Calculated properties

CrMnAl2, film with its surfaces parallel to the (110) planes, about 10 Å thick, with Ga for the outermost Al by DFT-PBEsol (remark: doubtful) => density of states within about 0.2 eV of the Fermi energy 0.573 states/eV per atom, maximum local spin moment 1.260 μ_B
ordered In0.75Ga0.25S [No. 10], S-site Se (site 1 of 4), 1 in 16 by N12 => computed maximum gap around the Fermi energy 1.547 eV, computed ε(lowest unoccupied) − ε(highest occupied) 1.547 eV
ErCo2Si2 [I4/mmm] by DFT-r2SCAN => density of states within about 0.4 eV of the Fermi energy 0.629 states/eV per atom, electron spin polarization in an energy window around E_F -23.99 %, maximum local spin moment 2.913 μ_B
dizirconium silicide [No. 140], Zr-site Ir, 1 in 16 by r2SCAN+rVV10 => substitution energy E_sub 0.83 eV
ordered Ga0.75Al0.25N [No. 25], N-site Si (next to 1 Al and 3 Ga), 1 in 16 by DSH (remark: doubtful) => computed maximum gap around the Fermi energy 1.423 eV; vs expt.: Ga0.75Al0.25N (alloy): optical gap = 4.2 eV (film, nanostructure, 10 K, approximate absorption edge, waveguide layer in GaN quantum dot heterostructure, photoluminescence excitation)
In7P6Sb [No. 8], In-site Mg (site 5 of 7), 1 in 21 by DFT-HSE06 => substitution energy E_sub -0.29 eV
AlSCl [P3m1] by r2SCAN+D3(BJ) => volume per atom 23.0 Å^3/atom
BaScB2O6 [No. 148], B-site Ge, 1 in 8 by DFT-HSE06 => density of states within about 0.4 eV of the Fermi energy 0.322 states/eV per atom
ZrPdSn [No. 194] by vdW-DF-cx => density of states within about 0.4 eV of the Fermi energy 0.653 states/eV per atom
Mg2Cd2Se3Te [Cm] by HISS+SOC => computed maximum gap around the Fermi energy 2.138 eV, computed ε(lowest unoccupied) − ε(highest occupied) 2.138 eV
HfMoN2 [No. 62], (1 0 0) surface, 13.6 Å film by BLYP => density of states within about 0.2 eV of the Fermi energy 0.348 states/eV per atom
HfNbCN [No. 156], (11-20) surface, 4.7 Å film by DFT-HSE06 => electron work function 3.81 eV
Co3Ni [No. 187], Co-site Fe (next to 9 Co and 3 Ni), 16.7% Fe by rMS-RPBEl => density of states within about 0.4 eV of the Fermi energy 0.797 states/eV per atom, electron spin polarization in an energy window around E_F -61.40 %, net μ_spin per cell 12.55 μ_B, maximum local spin moment 2.638 μ_B
Cu2MnGeS4 [Pmn21], neutral H interstitial, 32-atom cell by DFT-HSE06 => computed maximum gap around the Fermi energy 1.609 eV, computed ε(lowest unoccupied) − ε(highest occupied) 1.609 eV, net μ_spin per cell 19 μ_B, maximum local spin moment 4.436 μ_B; vs expt.: undoped Cu2MnGeS4 (orthorhombic wurtz-stannite, Pmn21): band gap = 2.21 eV (powder, diffuse reflectance UV-vis-NIR)
Mg4MnSTe4 [I-4], (100) surface, 14.7 Å film by DFT-HSE06 => IP 5.64 eV
La6CN2 [No. 2], (0 0 1) surface, 8.3 Å film by DFT-HSE06 (remark: doubtful) => density of states within about 0.2 eV of the Fermi energy 0.859 states/eV per atom
Pt2AgB [No. 160], (11-20) surface, 7.6 Å film by DFT-r2SCAN => density of states within about 0.2 eV of the Fermi energy 0.381 states/eV per atom
ilmenite-type magnesium metatitanate, Mg-site Ga, 1 in 8 by DFT-HSE06 (remark: doubtful: it includes the strain energy of another functional's geometry) => substitution energy E_sub 3.89 eV
Na2AgBi3ZrS8 [No. 12] by DFT-PBEsol => formation enthalpy -0.79 eV per atom
CsRb2K2LiBi2 [R-3m] by DFT-HSE06 => computed bandgap 0.66 eV
SrCuAs [No. 109], Sr-site Lu, 1 in 10 by DFT-PBEsol => density of states within about 0.4 eV of the Fermi energy 0.297 states/eV per atom
LaScTiIr2 [No. 119], Sc-site Hf, 1 in 5 by mTASK (remark: doubtful: the average over energy may be far from the value at the Fermi level itself, and can even change the other way) => density of states within about 0.4 eV of the Fermi energy 0.812 states/eV per atom
B2 VRu, (1 1 0) surface, 16.8 Å film by DFT-r2SCAN => electron work function 4.64 eV
Ca2Au3InGa4 [No. 115], In-site Tl, 1 in 4 by DFT-r2SCAN => substitution energy E_sub 0.67 eV
CdI2-type silicon disulfide by GW (G₀W₀@PBEsol) => computed bandgap 2.38 eV
RhPd2In4 [No. 139], neutral Rh antisite on the Pd site, 28-atom cell by SOGGA => density of states within about 0.4 eV of the Fermi energy 0.491 states/eV per atom
Mg3IrGa3Ge2 [No. 189] by DFT-r2SCAN => formation enthalpy -0.34 eV per atom
Sr2ZnAsBi [No. 36], neutral Bi monovacancy, 30-atom cell, from the pure elements by DFT-HSE06 (remark: doubtful: it includes the strain energy of another functional's geometry) => energy of formation 2.78 eV
Mg2Zn5FeSe4Te4 [No. 156], far pair by DFT-PBEsol => net μ_spin per cell 8 μ_B, maximum local spin moment 3.227 μ_B
Cr2GaN [No. 160] by DFT-PBEsol (remark: doubtful: differences from other cells or methods may come from unequal k-meshes, smearings or other settings) => maximum local spin moment 0.260 μ_B; vs expt.: Cr2GaN (P63/mmc): ordered moment = 1.56 μB (for Cr, 6 K, neutron powder diffraction)
OsTlO3 [R-3], (11-20) surface, 10.7 Å film by DFT-HSE06 (remark: doubtful: it includes the strain energy of another functional's geometry) => γ_surf 0.24 J/m^2
PbTi2O5 [Pmmn], (100) surface, 5.6 Å film by DFT-r2SCAN => CBM depth below vacuum 2.57 eV